Calculated properties

Crystal; Symmetry; experimental value; Functional; Remark; ω_max(Γ) [cm^-1]
NiAs-type CrSe; -; -; r2SCAN meta-GGA; without LO-TO splitting; 245
C8H5KO4; Pca21, no. 29; -; r2SCAN+rVV10; without LO-TO splitting; 3198
NiInTeO6; P42nm, no. 102; -; r2SCAN+U; without LO-TO splitting; 747
B2 RuGa; -; -; r2SCAN meta-GGA; without LO-TO splitting; 220
BaSnSi2O6; Cmcm, no. 63; -; r2SCAN meta-GGA; without LO-TO splitting; 1150
RbBiTe2; R-3m, no. 166; -; r2SCAN+rVV10; without LO-TO splitting; 131
Ba3BiO6; P21/c, no. 14; -; r2SCAN meta-GGA; "has imaginary modes; without LO-TO splitting"; 571
MgInCrO4; P4122, no. 91; -; r2SCAN+U; without LO-TO splitting; 706
CoNSe; C2/m, no. 12; -; r2SCAN+U+rVV10; without LO-TO splitting; 2389
Cs2Cu3ZrF12; R-3m, no. 166; -; r2SCAN meta-GGA; without LO-TO splitting; 577
Mg2SnSiP4; I-4, no. 82; -; r2SCAN meta-GGA; without LO-TO splitting; 461
Sm(SO4)(OH); P21/c, no. 14; -; r2SCAN meta-GGA; without LO-TO splitting; 3683
Nb4Ni2N; Fd-3m, no. 227; -; r2SCAN meta-GGA; without LO-TO splitting; 588
Ho2O2(SO4); C2/c, no. 15; -; r2SCAN meta-GGA; without LO-TO splitting; 1181
HoMn6Sn6; P6/mmm; -; r2SCAN meta-GGA; without LO-TO splitting; 252
SrVSiO5; C2/c, no. 15; -; r2SCAN+U; "has imaginary modes; without LO-TO splitting"; 958
Mg3N2; P63/mmc, no. 194; -; r2SCAN meta-GGA; without LO-TO splitting; 688
KSrNb2O6F; Immm, no. 71; -; r2SCAN meta-GGA; without LO-TO splitting; 948
K2ZnCl4; Pnma; -; r2SCAN+rVV10; "has imaginary modes; without LO-TO splitting"; 327
Ag2CdSiTe3S; Cm, no. 8; -; r2SCAN+rVV10; without LO-TO splitting; 462
Ag2CrS2F; P-3m1, no. 164; -; r2SCAN meta-GGA; without LO-TO splitting; 340
Gd3CdAlS7; P63, no. 173; -; r2SCAN meta-GGA; without LO-TO splitting; 461
BaMn2As2; I4/mmm; highest zone-centre phonon 230 cm⁻¹ (tetragonal ThCr2Si2-type, single crystal, 300 K, infrared reflectivity); r2SCAN meta-GGA; without LO-TO splitting; 239
Ba2ScIrO6; Fm-3m, no. 225; -; r2SCAN meta-GGA; without LO-TO splitting; 762
α-CaAlF5; C2/c; -; r2SCAN meta-GGA; without LO-TO splitting; 699
CsUO3F; P21/m, no. 11; -; r2SCAN meta-GGA; without LO-TO splitting; 810
Ti5VC6; C2/m, no. 12; -; r2SCAN meta-GGA; without LO-TO splitting; 749
Ga3SiCN3; Pm, no. 6; -; r2SCAN meta-GGA; without LO-TO splitting; 796
ordered inverse spinel Mg2MnO4; -; -; r2SCAN+U; without LO-TO splitting; 707
BeS; P42/mnm, no. 136; -; r2SCAN meta-GGA; without LO-TO splitting; 620
Ba2CaWO6; Fm-3m, no. 225; highest zone-centre phonon 838 cm⁻¹ (powder, Raman); r2SCAN meta-GGA; "has imaginary modes; without LO-TO splitting"; 840
HgCo(SCN)4; I-4, no. 82; -; r2SCAN meta-GGA; without LO-TO splitting; 2189